Calculated properties

Hg₅ZnSe₃Te₃ (No. 8)
functional: SevenNet-l3i5 (machine-learned potential)
volume: 32.6 Å³/atom

CaCdS2O8 (Amm2)
functional: PBEsol
volume: 12.4 Å³/atom

B₃PN₂ (No. 36)
functional: PBE
volume: 7.7 Å³/atom

Na₂TaSbO₆ (No. 14)
functional: r2SCAN
volume: 11.5 Å³/atom

NbAs2 (C2/m)
functional: MACE-MPA-0 (machine-learned potential)
volume: 18.1 Å³/atom
experiment: volume 18.01 Å³/atom (295 K, diffraction)

Ga₃AlN₃P (No. 8)
functional: r2SCAN+rVV10
volume: 13.0 Å³/atom

TiNiSi4 (R-3m)
functional: LDA
volume: 14.1 Å³/atom

ordered GaAl₀.₂₅In₀.₇₅O₃ (No. 146)
functional: PBE
volume: 11.0 Å³/atom

Ta-Ag compound TaAg₃ (No. 139)
functional: PBE
volume: 17.5 Å³/atom

sodium yttrium chloride (No. 148)
functional: PET-MAD-S 1.6 (machine-learned potential)
volume: 26.5 Å³/atom
experiment: Na3YCl6 (P21/c): volume 25.23 Å³/atom (293 K, diffraction)

PbGeTi2O6 (I4mm)
functional: MACE-MPA-0 (machine-learned potential)
volume: 14.3 Å³/atom

LiInAsCl (No. 160)
functional: MACE-MPA-0 (machine-learned potential)
volume: 26.7 Å³/atom

SnSi₂Ge₃ (No. 36)
functional: PBEsol
volume: 23.3 Å³/atom

ordered In₀.₅Al₀.₅N (No. 122)
functional: PBEsol
volume: 12.7 Å³/atom

tantalum(V) oxide (No. 55)
functional: MACE-MPA-0 (machine-learned potential)
volume: 17.4 Å³/atom
experiment: Ta2O5 (Pmmm): volume 12.73 Å³/atom (diffraction)

barium hafnium titanium oxide Ba₃HfTi₂O₉ (No. 164)
functional: SevenNet-l3i5 (machine-learned potential)
volume: 13.7 Å³/atom